Simulation summary

mBEEF run on α-Sr2VO4 [No. 139], -0.75% biaxial strain in the (001) plane finished: DOS near EF (about ±0.2 eV) = 0.243 states/eV per atom, spin polarization ratio near the Fermi energy = 99.51 %, highest spin magnetic moment among all atomic sites = 1.053 Bohr magnetons
DFT (PBEsol) run on AlGa2N3 [Cmc21], -4.5% uniaxial strain along [001] finished: lattice parameter along the a axis = 9.568 Å, b lattice parameter = 5.523 Å, c-axis lattice parameter = 4.896 Å, density ρ = 5.351 g/cc, average nearest-neighbor distance = 1.891 Å, smallest first-neighbour distance of nitrogen = 1.868 Å
HSE06 hybrid DFT run on NaCaLuH6 [No. 174], +0.8% biaxial strain in the (11-20) plane (remark: doubtful) finished: average electron effective mass = 1.02 m_0
PET-MAD-S 1.6 (machine-learned potential) run on Hf2BiAs [No. 166] finished: Voigt–Reuss–Hill shear modulus = 42.28 GPa, Hill Young's modulus EH = 111.0 GPa, stiffness matrix element C11 = 148.5 GPa, stiffness matrix element C12 = 58.27 GPa, stiffness matrix element C13 = 81.95 GPa, stiffness matrix element C33 = 152.5 GPa
DFT (PBEsol) run on Mn3Fe2Co [No. 6] finished: formation energy per atom = 0.10 eV per atom
LAK run on ordered TiP0.5Sb0.5 [No. 194] finished: reflectivity at 589 nm = 42.53 %, refractive index at 589 nm = 3.221, Im(ñ) at 589 nm = 2.145, refractive index at 193 nm = 1.758, Im(ñ) at 193 nm = 2.329
PET-MAD-S 1.6 (machine-learned potential) run on Cu2ZnSnS3Se [No. 9] finished: atomic volume = 20.8 A^3/atom
HSE06 hybrid DFT run on Ga4As3Bi [P-43m], +4.5% shear strain between [001] and [110] (remark: doubtful: the result may have an error that comes from the set-up or the analysis) finished: strain energy = 8.866 meV per atom, τ = 2.357 GPa
HSE06 hybrid DFT run on LaYO3 [No. 148] finished: atomic volume = 15.9 A^3/atom
r²SCAN+D3(BJ) run on P4SO7 [No. 2] finished: average electron effective mass = 1.45 m_0
MS1 run on Au3Mg [No. 139] finished: DOS near EF (about ±0.2 eV) = 0.299 states/eV per atom, mean magnitude of the group velocity on the Fermi surface = 10.77 10⁵ m/s
r2SCAN meta-GGA run on monoclinic Ga2Se3, +2% uniaxial strain along [001] finished: atomic volume = 25.4 A^3/atom [measured: unstrained Ga2Se3 (Cc): volume 24.56 Å³/atom (diffraction)]
r²SCAN+D3(BJ) run on C4N5Se3 [No. 2], -2% biaxial strain in the (001) plane finished: atomic volume = 14.2 A^3/atom
r2SCAN meta-GGA run on Y2Ru2O7 [Fd-3m], -1% biaxial strain in the (001) plane (remark: doubtful: the average over energy may be far from the value at the Fermi level itself, and can even change the other way) finished: DOS near EF (about ±0.4 eV) = 0.240 states/eV per atom
HSE06 hybrid DFT run on SnSe [No. 87], +1.6% biaxial strain in the (001) plane finished: computed bandgap = 1.78 eV [measured: unstrained SnSe (B29, Pnma): band gap 0.88 eV]
r²SCAN+D3(BJ) run on C8H12Se4 [No. 2] finished: bulk modulus B = 9 GPa
r2SCAN meta-GGA run on ordered Ga0.6Al0.4As [No. 119], +3% uniaxial strain along [100], other dimensions held finished: average electron effective mass = 0.08 m_0
r2SCAN meta-GGA run on Hf3InN [No. 221] finished: reflectivity at 589 nm = 39.38 %, refractive index at 589 nm = 3.516, Im(ñ) at 589 nm = 1.675, refractive index at 193 nm = 1.718, Im(ñ) at 193 nm = 1.845
SevenNet-l3i5 (machine-learned potential) run on CoNi5In2 [No. 139] finished: atomic volume = 13.1 A^3/atom
HSE06 hybrid DFT run on KYIn2Cl6 [No. 146], R3 order with 100% unlike pairs finished: atomic volume = 34.2 A^3/atom
SevenNet-0 (machine-learned potential) run on ordered In0.125Al0.875As0.875P0.125 [No. 8], +1.5% biaxial strain in the (100) plane finished: atomic volume = 24.3 A^3/atom
BEEF-vdW run on In7PAs4Sb2 [No. 160] finished: lowest zone-center optical phonon frequency (negative if imaginary) = 20.33 cm-1
HSE06 hybrid DFT run on Sn7Si2C [No. 160] finished: DOS near EF (about ±0.2 eV) = 0.167 states/eV per atom
DFT (PBEsol) run on Zr2CrAu [P4/mmm] finished: lowest zone-center optical phonon frequency (negative if imaginary) = 101.7 cm-1
MACE-MPA-0 (machine-learned potential) run on Pt2AgCuAl6 [No. 156] finished: bulk modulus B = 113 GPa
r2SCAN meta-GGA run on SrRuTeO6 [No. 163] finished: net magnetization = 0.22 μB/atom
DFT (PBEsol) run on Co8Sn [No. 139], no spin finished: lattice parameter along the a axis = 7.472 Å, c-axis lattice parameter = 3.511 Å, density ρ = 9.998 g/cc, average nearest-neighbor distance = 2.358 Å
r2SCAN meta-GGA run on scheelite-type CaMoO4 [I41/a], +0.8% biaxial strain in the (100) plane finished: computed bandgap = 3.76 eV [measured: unstrained CaMoO4 (I41/a): band gap 4.76 eV (single crystal, optical absorption edge)]
DFT-LDA run on MgIrRuFeC [No. 47] (remark: not the ground state) finished: net magnetization = 0.22 μB/atom
HSE06+BSE run on Mg2SnS4 [No. 121], +2.4% biaxial strain in the (100) plane finished: binding energy E_bind of the lowest momentum-direct exciton = 0.666 eV, lowest dipole-allowed exciton energy = 2.994 eV, index of refraction at 589 nm (excitons included) = 2.331
HSE06 hybrid DFT run on Rb2MnBr4 [No. 69], +1% uniaxial strain along [001] finished: computed bandgap = 4.49 eV
HSE06 hybrid DFT run on ordered Na0.75Li0.25S [No. 38] finished: computed smallest valence-to-conduction band gap at the same k-point = 3.032 eV